rock-salt ZrN (Fm-3m); DFT (r2SCAN); cell volume per atom 12.1 A^3/atom [experiment: volume = 11.99 Å³/atom (diffraction)]
Ga2Al3As5 (R3m, rhombohedral); PET-MAD-S 1.6 (machine-learned potential); cell volume per atom 22.9 A^3/atom